{"formula": "O2 Se1 Sr1 Ti1", "sg": "Pmm2", "case": "2.5 GPa", "xc": "HSE06", "calculated minimum direct band gap [eV]": 2.269}
{"formula": "ScB2N3", "sg": "Amm2", "xc": "HSE06", "calculated minimum direct band gap [eV]": 1.950}
{"formula": "ordered GaP0.5As0.5", "sg": "P3m1", "xc": "GW (G0W0@PBE)", "calculated minimum direct band gap [eV]": 1.458, "expt.": "GaP0.5As0.5 (alloy, F-43m): smallest direct gap = 2.04 eV (polycrystal, 1e+17 carriers per cm³, 300 K, electroreflectance)"}
{"formula": "Cd1 Mg2 O4 Zn1", "sg": "P4/mmm", "case": "under biaxial strain of -0.5% in the (100) plane", "xc": "HSE06@PBE", "calculated minimum direct band gap [eV]": 3.600}
{"formula": "CdZn2S3", "sg": "P3m1", "case": "-1.5% uniaxial strain along [11-20]", "xc": "HSE06@PBE", "calculated minimum direct band gap [eV]": 2.325}
{"formula": "Al1 B2 N3", "sg": "Amm2", "xc": "revPBE", "calculated minimum direct band gap [eV]": 3.298}
{"formula": "ordered K0.8Na0.2Cl", "sg": "C2/m", "case": "under biaxial strain of -1% in the (001) plane", "xc": "PBE", "calculated minimum direct band gap [eV]": 5.043}
{"formula": "Ba2 O6 Ti1 Zr1", "sg": "Fm-3m", "case": "10 GPa", "xc": "HSE06", "calculated minimum direct band gap [eV]": 3.881}
{"formula": "In2Ga2Se3Te", "case": "sheet, +3% biaxial strain in its plane", "xc": "PBE", "calculated minimum direct band gap [eV]": 1.135}
{"formula": "CaCNSb", "sg": "R3m", "xc": "HSE06@PBE", "calculated minimum direct band gap [eV]": 1.373}
{"formula": "In2GaP3", "sg": "I-4m2", "xc": "HSE06", "calculated minimum direct band gap [eV]": 1.702}
{"formula": "AgCd2AlS4", "sg": "Pmn21", "case": "+3% biaxial strain in the (001) plane, other dimensions held", "xc": "HSE06@PBE", "calculated minimum direct band gap [eV]": 2.471}
{"formula": "Sb1 Y1", "sg": "F-43m", "xc": "r²SCAN", "calculated minimum direct band gap [eV]": 1.742}
{"formula": "AlB3N4", "sg": "C2/m", "case": "+0.5% biaxial strain in the (001) plane", "xc": "PBE0@PBE", "calculated minimum direct band gap [eV]": 4.835}
{"formula": "O3 Sr1 Ti1", "sg": "Amm2", "case": "under biaxial strain of +1% in the (010) plane", "xc": "PBE", "calculated minimum direct band gap [eV]": 2.533, "expt.": "unstrained O3 Sr1 Ti1 (cubic perovskite, Pm-3m): smallest direct gap = 3.75 eV (Γ-Γ)"}
{"formula": "ordered Li3P0.5As0.5", "sg": "P-6m2", "xc": "HSE06@PBE", "calculated minimum direct band gap [eV]": 2.707}
{"formula": "PdS", "sg": "P42/mmc", "xc": "HSE06", "calculated minimum direct band gap [eV]": 1.042, "expt.": "PdS (P42/m): band gap = 1.6 eV (approximate, n-type)"}
{"formula": "Bi3 Ge1 Sb1 Te7", "sg": "P3m1", "case": "under biaxial strain of -3% in the (0001) plane", "xc": "HSE06@PBE", "calculated minimum direct band gap [eV]": 0.745}
{"formula": "Mg1 S2 Sn1", "case": "isolated sheet, ε = +4% along the shortest lattice translation, zero transverse strain", "xc": "HSE06@PBE", "calculated minimum direct band gap [eV]": 2.328}
{"formula": "Janus SnSSe", "case": "under biaxial strain of +1.2% in the (0001) plane", "xc": "HSE06@PBE", "calculated minimum direct band gap [eV]": 1.651}
{"formula": "O2 Ti1", "sg": "Pnma", "case": "under biaxial strain of +1% in the (010) plane", "xc": "PBE", "calculated minimum direct band gap [eV]": 3.128, "expt.": "unstrained O2 Ti1 (anatase, I41/amd): smallest direct gap = 3.98 eV (experiment quoted from earlier work)"}
{"formula": "Be1 La2 P2 Te1", "sg": "P-6m2", "xc": "HSE06@PBE", "calculated minimum direct band gap [eV]": 2.607}
{"formula": "Hf3TiO8", "sg": "I-42m", "xc": "AM05", "calculated minimum direct band gap [eV]": 3.490}
{"formula": "Ba2 O6 Sn1 Ti1", "sg": "Amm2", "xc": "LDA", "calculated minimum direct band gap [eV]": 2.462}